Calculations on WTa6 (space group C2/m) with r²SCAN yield a volume of 17.7 Å³ per atom.
Calculations on CoAg2TlF8 (space group P2/m) with r²SCAN+U yield a volume of 15.0 Å³ per atom.
With r²SCAN, we obtain for ThK3F7 (space group Cm) a volume of 19.7 Å³ per atom.
With r²SCAN+rVV10, we obtain for La4SrTe5 (space group I4/mmm) a volume of 34.2 Å³ per atom.
With r²SCAN+rVV10, we obtain for Sn4ZnSb5 (space group R3m) a volume of 34.9 Å³ per atom.
With r²SCAN+U, we obtain for Pu3CdK4O12 (space group Im-3m) a volume of 15.2 Å³ per atom.
With r²SCAN+U, we obtain for V3Fe3Li4Sb2O16 (space group P1) a volume of 10.4 Å³ per atom.
With r²SCAN, we obtain for Ga3PtMg4 (space group Pmm2) a volume of 18.4 Å³ per atom.
With r²SCAN, we obtain for ZnCu2Pd3 (space group P4/mmm) a volume of 13.4 Å³ per atom.
With r²SCAN, we obtain for Ru2LuSi2 (space group I4/mmm) a volume of 16.1 Å³ per atom. When it is measured, the volume is 16.06 Å³/atom (diffraction).
Calculations on RuGdAsO (space group P4/nmm) with r²SCAN yield a volume of 16.7 Å³ per atom.
With r²SCAN, we obtain for InCa4Si (space group C2/c) a volume of 31.0 Å³ per atom.
Calculations on Ce2GeNbN5 (space group Cmc2_1) with r²SCAN yield a volume of 12.9 Å³ per atom.
Calculations on Pt2YCa (space group Pmn2_1) with r²SCAN yield a volume of 22.5 Å³ per atom.
With r²SCAN+U, we obtain for PuKGeO5 (space group C2/c) a volume of 15.5 Å³ per atom.
Calculations on Ga2Ag2Sr (space group I4/mmm) with r²SCAN yield a volume of 21.9 Å³ per atom.
Calculations on PtIrFe2 (space group Cmmm) with r²SCAN yield a volume of 13.6 Å³ per atom.
With r²SCAN, we obtain for PuNpRa2O6 (space group Fm-3m) a volume of 17.7 Å³ per atom.
Calculations on Ag3Pd6Fe (space group P2_1/m) with r²SCAN yield a volume of 15.4 Å³ per atom.
Calculations on PdSc3Si3 (space group C2/m) with r²SCAN yield a volume of 17.5 Å³ per atom.
With r²SCAN+rVV10, we obtain for InAlSe2 (space group Cm) a volume of 26.5 Å³ per atom.
Calculations on K10SrSi12 (space group I-43m) with r²SCAN yield a volume of 29.6 Å³ per atom.
With r²SCAN, we obtain for ordered Rb0.5Li0.5VO3 (space group C2/c) a volume of 16.1 Å³ per atom.
Calculations on RaCe2CoS5 (space group I4/mcm) with r²SCAN yield a volume of 23.9 Å³ per atom.
With r²SCAN, we obtain for Gd2S3O12 (space group R-3c) a volume of 17.7 Å³ per atom.
Calculations on BaY3F11 (space group Pmma) with r²SCAN yield a volume of 20.4 Å³ per atom.
With r²SCAN, we obtain for ZnFe4 (space group I4/m) a volume of 12.1 Å³ per atom.
With r²SCAN+rVV10, we obtain for LaKSe2 (space group R-3m) a volume of 31.8 Å³ per atom.
With r²SCAN+rVV10, we obtain for Au3ScBa2Sb4 (space group P-4m2) a volume of 27.1 Å³ per atom.
With r²SCAN, we obtain for YSc2Ag (space group Pnma) a volume of 24.7 Å³ per atom.
With r²SCAN, we obtain for ordered Mg0.5Zn0.5Al (space group I-4m2) a volume of 16.9 Å³ per atom.
With r²SCAN, we obtain for PbZrB2O6 (space group R-3c) a volume of 12.5 Å³ per atom.